Compound	Space group	Case	experiment	Method	Remark	Result
Ti4SiC2S	#187	-	-	r2SCAN+D3(BJ)-ATM	-	density of electronic states g(E) within roughly 0.2 eV on either side of the Fermi level 0.355 states/eV per atom
B2 CdDy	-	(110) slab, film thickness 5.3 Å	-	PBEsol	-	theoretical band-gap energy 0.00 eV
SrZnGa3	Fmm2	-	-	vdW-DF3-opt1	-	density of electronic states g(E) within roughly 0.4 eV on either side of the Fermi level 0.324 states/eV per atom
InPtRhSc	#119	(100) slab, film thickness 12.8 Å	-	r2SCAN	-	density of electronic states g(E) within roughly 0.2 eV on either side of the Fermi level 0.413 states/eV per atom
Ti2Zr2HfN5	#107	(110) slab, film thickness 6.6 Å	-	PBEsol	-	density of electronic states g(E) within roughly 0.2 eV on either side of the Fermi level 0.393 states/eV per atom
GaCoGe	#216	(110) slab, film thickness 5.9 Å	-	r2SCAN	-	surface energy per unit area 1.33 J/m2
Pt8Ru	#139	(110) slab, film thickness 17.6 Å	-	HISS	-	density of electronic states g(E) within roughly 0.2 eV on either side of the Fermi level 0.877 states/eV per atom
MgAu14Al	P4/mmm	neutral Au vacancy (site 3 of 5), 32-atom cell	-	PBEsol	-	density of electronic states g(E) within roughly 0.4 eV on either side of the Fermi level 0.308 states/eV per atom
Co2AuAgSn4	C2/m	-	-	r2SCAN	-	elastic Debye temperature θD 261.6 K
AgZrHf	#129	gold-for-silver substitution (AuAg), site fraction 1/8	-	BEEF-vdW	-	density of electronic states g(E) within roughly 0.4 eV on either side of the Fermi level 0.952 states/eV per atom
Ga3In2AlAs2Sb4	#21	-	-	r2SCAN	-	mean interatomic distance between aluminum and its 6 nearest neighbouring atoms 2.923 Å
VZnO3	#2	(001) slab, film thickness 10.0 Å	-	MS1	doubtful: it includes the strain energy of another functional's geometry	surface energy per unit area 0.51 J/m2
Al3Ga2InAs6	#25	-	-	r2SCAN	-	theoretical widest band gap in the vicinity of the Fermi level 1.222 eV; theoretical HOMO-LUMO energy gap ΔEHL 1.222 eV
AlCo7	#225	gallium-for-cobalt substitution (GaCo) (next to 12 Co), site fraction 1/28	-	r2SCAN	-	unit-cell edge length a 7.106 Å; average of the 12 shortest interatomic distances from the doping site 2.541 Å; relative variation of the volume per atom 0.953 %
Ru2PbO6	#162	neutral krypton in an interstitial position (Kr_i), 27-site supercell, all Δμ = 0 relative to the elemental phases	-	r2SCAN	-	E_f 5.09 eV
Al3Nb2	#12	(100) slab, film thickness 3.5 Å	-	LDA	-	work function 3.80 eV
GaAuPd2Sc4	#166	-	-	r2SCAN	-	density of electronic states g(E) within roughly 0.2 eV on either side of the Fermi level 0.600 states/eV per atom
scheelite-type CaMoO4	I41/a	(101) surface, 4.7 Å film	-	PBEsol	-	electron affinity χ 2.91 eV
CsAsH2	#8	(010) slab, film thickness 14.8 Å	-	PBEsol	-	valence band maximum below the vacuum level 3.42 eV
AlNaP2S6	#43	-	a = 8.04, b = 10.945, c = 20.88 Å (on the paper's own axes)	r2SCAN	-	unit-cell edge length a 8.200 Å; lattice parameter b 11.03 Å; cell parameter along the c axis 20.86 Å
Ni4HfMg3	#123	(110) slab, film thickness 4.3 Å	-	HSE06	-	theoretical band-gap energy 0.00 eV
Tl6SI4	P4/mnc	Te substituting for I, 1 in 16	-	PBEsol	doubtful	total spin moment per cell 0.498 μ_B; highest spin moment of any atom 0.181 μ_B
L12 SnPd3	-	rhenium-for-palladium substitution (RePd), site fraction 1/24	-	mBJ	doubtful: the moment doesn't fit the electron count, so bands are partly filled on this k-mesh	theoretical HOMO-LUMO energy gap ΔEHL 0.000 eV
Zn4Sc2YMg	#166	(10-10) slab, film thickness 6.8 Å	-	HSE06	doubtful: it includes the strain energy of another functional's geometry	surface energy per unit area 1.33 J/m2